Within r²SCAN+SOC, AlB2-type CrB2 (P6/mmm) is found to have a density of electronic states g(E) within roughly 0.4 eV on either side of the Fermi level of 0.398 states/eV per atom, a largest atomic spin magnetic moment of 2.159 μ_B and a maximum absolute local orbital moment of 0.010 μ_B. Measurements on it find an ordered moment of 0.5 μB (for Cr, in a cycloidal order, by neutron scattering, on a very thin sample).
Within DFT-LDA, GaAlGe (F$\bar{4}$3m, No. 216) is found to have a calculated bandgap energy of 0.0 eV.
A neutral O vacancy (next to 2 Ge and 1 Si) in GeSiO4 (P-421m) (24-atom cell, from the pure elements) was studied in DFT-LDA (remark: doubtful: it includes the strain energy of another functional's geometry), where its formation energy equals 5.3 eV.
Within HSE, In$_{2}$Al$_{2}$AsSb$_{3}$(010) surface (P1, No. 1) (thickness t = 11.0 Å) is found to have a VBM depth below vacuum of 5.1 eV.
Nb$_{2}$W$_{4}$Mo$_{3}$ (P$\bar{3}$m1, No. 164) was studied in r²SCAN, where its volume equals 16 A^3/atom.
A neutral N vacancy defect (Vac$_{N}$) (next to 1 In and 5 Y) in YScInN$_{3}$ (P4/nmm, No. 129) (relative to the pure elements, supercell of 48 atoms) was studied in r²SCAN (remark: doubtful), where its formation energy equals 3.3 eV.
stannite-type copper zinc germanium selenide was studied in HISS (remark: doubtful), where its calculated maximum gap around the Fermi energy equals 1.424 eV. Experimentally, Cu2ZnGeSe4 (I-4) has a band gap of 1.38 eV (powder, diffuse reflectance).
A neutral Pd-on-Au antisite in PdAuSnBi (P3m1) (36-atom cell) was studied in HISS, where its density of electronic states g(E) within roughly 0.4 eV on either side of the Fermi level equals 0.355 states/eV per atom.
Within DFT-LDA, neutral interstitial Y (Y$_{i}$) in Y$_{2}$ZrO$_{5}$ (C2/c, No. 15) (relative to the pure elements, supercell of 32 atoms) (remark: doubtful: it includes the strain energy of another functional's geometry) is found to have a formation energy of 2.4 eV.
A neutral N vacancy defect (Vac$_{N}$) in CaLa$_{2}$SbN (P4/mmm, No. 123) (relative to the pure elements, supercell of 40 atoms) was studied in GGA-PBEsol, where its formation energy equals 3.6 eV.
Within r²SCAN, BaAuP (P6$_{3}$/mmc, No. 194) is found to have a lattice parameter a of 4.427 angstrom and a lattice parameter c of 9.115 angstrom. In the lab, BaAuP (P63/mmc) shows a = 4.407, c = 8.998 Å (diffraction).
A neutral As vacancy defect (Vac$_{As}$) (site 1 of 4) in ordered In$_{0.5}$Ga$_{0.5}$As (R3, No. 146) (relative to the pure elements, supercell of 32 atoms) was studied in MS1 (remark: doubtful: it includes the strain energy of another functional's geometry), where its formation energy equals 2.6 eV.